C6H4O4N2·2H2O (P-1): calculated and measured properties

Volume
- calculated, r2SCAN+rVV10: 8.47 Å³/atom
- measured: 9.38 Å³/atom (293 K, diffraction)